compound & space group & case & method & remark & result & measured \\
\hline
Sb$_2$GaAs$_3$ & P3m1 & - & GGA-PBEsol & - & enthalpy of formation 0.09 eV per atom & - \\
ScNbO4 & P-4m2 & - & GGA-PBEsol & - & cell volume per atom 10.4 Å3/atom & - \\
ordered W$_{0.75}$Mo$_{0.25}$S$_2$ & Pmm2 & -0.5% biaxial strain in the (010) plane & GFN1-xTB (tight binding) & - & computed band gap 1.52 eV & W0.75Mo0.25S2 (alloy, P63/mmc): optical gap = 1.9 eV (1 layer, reflectance contrast at room temperature) \\
Cu$_4$GeSiO$_8$ & I-4 & - & MACE-MPA-0 (machine-learned potential) & - & G$_H$ 21.78 GPa; modulus of elasticity (Hill average) 61.32 GPa; C$_{11}$ 130.5 GPa; C$_{12}$ 107.6 GPa; C$_{13}$ 101.9 GPa; C$_{33}$ 116.8 GPa & - \\
YSi$_2$VO$_8$ & I-4m2 & on the lattice of InSi2VO8 & GGA-PBE & - & orientationally averaged effective hole mass (harmonic average) 2.330 m_0 & - \\
ordered ZnSe$_{0.5}$Te$_{0.5}$ & P3m1 & - & GGA-PBE & - & orientationally averaged effective hole mass (harmonic average) 0.196 m_0 & - \\
GaAl2N3 & Immm & -0.8% uniaxial strain along [100] & LDA & - & orientationally averaged effective hole mass (harmonic average) 0.678 m_0; E$_{strained}$ − E$_{unstrained}$ 0.881 meV per atom; uniaxial stress (tension positive) -4.214 GPa & - \\
ordered W$_{0.5}$Mo$_{0.5}$S$_2$ & Pm & -0.5% biaxial strain in the (001) plane & LDA & doubtful & electron band mass 0.55 m_0 & - \\
orthorhombic PbCl$_2$ & - & - & GGA-PBEsol & doubtful & electron band mass 0.73 m_0 & - \\
TiSiC$_2$ & P6$_3$mc & - & GGA-PBEsol & - & orientationally averaged effective hole mass (harmonic average) 0.734 m_0 & - \\
Zr$_3$Se$_2$S$_4$ & P-1 & +0.5% biaxial strain in the (001) plane & r2SCAN+D3(BJ) & - & cell volume per atom 23.9 Å3/atom & - \\
ordered Nb$_{0.5}$Ta$_{0.5}$C & R-3m & - & SevenNet-l3i5 (machine-learned potential) & - & cell volume per atom 11.3 Å3/atom & - \\
spinel Mg$_2$SiO$_4$ & - & -1% biaxial strain in the (001) plane & GGA-PBEsol & - & E$_{strained}$ − E$_{unstrained}$ 2.329 meV per atom; average in-plane stress (σ$_{xx}$ + σ$_{yy}$)/2 (tensile > 0) -3.752 GPa & - \\
Cs2AgAuI3Cl3 & Amm2 & Amm2 order with 67% unlike pairs & r²SCAN & doubtful: it includes the strain energy of another functional's geometry & energy relative to the Fmm2 ordering -5.917 meV per atom & - \\
HgHfCO & P3m1 & - & GGA-PBE & - & computed E$_g$^dir 1.940 eV & - \\
Mg$_6$HgTe$_7$ & R3m & - & GGA-PBE & - & calculated density 4.225 g/cm³; average nearest-neighbor distance 2.823 Å; cell parameter a 4.622 Å; c-axis length 78.99 Å; mean bond length between the Mg site and its 4 nearest neighbours 2.822 Å & - \\
GaAl$_5$P$_3$As$_3$ & P3m1 & -1% biaxial strain in the (0001) plane & r2SCAN+rVV10 & - & orientationally averaged effective hole mass (harmonic average) 0.325 m_0 & - \\
RhNiAl2 & P4/mmm & -2.4% biaxial strain in the (001) plane & GGA-PBE & - & electronic DOS in a window of about ±0.2 eV centered on the Fermi energy 0.375 states/eV per atom; average Fermi velocity 5.234 10⁵ m/s & - \\
TaTi$_2$VSi$_4$ & Pmmm & -1.2% biaxial strain in the (001) plane & GGA-PBE & - & maximum distance from Si to its first-shell neighbors 2.931 Å; strain perpendicular to the (001) plane 1.223 % & - \\
cubic BaSnO3 & Pm-3m & - & PBE0@PBE & - & computed band gap 3.36 eV & band gap = 3.15 eV (powder, diffuse reflectance) \\
fcc Pd & - & - & LDA & - & electronic DOS in a window of about ±0.2 eV centered on the Fermi energy 2.071 states/eV per atom; average Fermi velocity 3.080 10⁵ m/s; G$_H$ 58.97 GPa; modulus of elasticity (Hill average) 162.8 GPa; C$_{11}$ 270.4 GPa; C$_{12}$ 204.5 GPa & shear modulus = 46 GPa, Young's modulus = 113 GPa (fcc), C11 = 227.1 GPa (single crystal, 300 K), C12 = 176.1 GPa (fcc, 0 K) \\
diamond (C) & - & - & rev-vdW-DF2 & - & calculated density 3.500 g/cm³; average nearest-neighbor distance 1.547 Å; cell parameter a 3.572 Å; shortest C–X distance (X any atom) 1.547 Å & density = 3.52 g/cm³ (diamond, CVD), a = 3.57 Å (cubic, 298 K) \\
hexagonal SbNbP2Cl2 & No. 187 & at a pressure of 2 GPa & LDA & - & electronic DOS in a window of about ±0.2 eV centered on the Fermi energy 0.516 states/eV per atom & - \\
KScHf2O6 & Amm2 & at 5 GPa & GLLB-SC & - & computed band gap 6.43 eV & - \\
MgSc$_2$PbO$_6$ & Imm2 & - & SevenNet-l3i5+D3(BJ) (machine-learned potential) & without LO-TO splitting & highest Γ-point phonon frequency 659 cm^-1 & - \\
MoTeSe & R3m & +1% biaxial strain in the (0001) plane & PBE+rVV10L & - & computed band gap 0.51 eV & - \\
BP & P-6m2 & - & rev-vdW-DF2 & - & C$_{33}$ 27.41 GPa; C$_{44}$ 6.19 GPa; isotropic Poisson ratio (VRH) 0.231 & BP (F-43m): Poisson's ratio = 0.19 \\
CuFeI4 & Cm & - & rev-vdW-DF2 & - & shortest I nearest-neighbour distance 2.657 Å; maximum distance from I to its first-shell neighbors 2.849 Å & - \\
BaSrCd$_4$Si$_4$ & Cm & +3% biaxial strain in the (001) plane & GGA-PBEsol & - & maximum distance from Si to its first-shell neighbors 2.839 Å; strain perpendicular to the (001) plane -1.645 % & - \\
RbKMnF$_4$ & I4mm & - & r²SCAN & - & orientationally averaged effective hole mass (harmonic average) 1.232 m_0; highest spin moment of any atom 4.611 Bohr magnetons & - \\
PbSnO2 & P4mm & - & GGA-PBE & - & computed E$_g$^dir 1.860 eV & - \\
ScAlO$_3$ & R3c & +1% uniaxial strain along [1-100] & MACE-MPA-0+D3(BJ) (machine-learned potential) & - & cell volume per atom 9.8 Å3/atom & unstrained ScAlO3 (Pnma): volume = 9.30 Å³/atom (293 K, diffraction) \\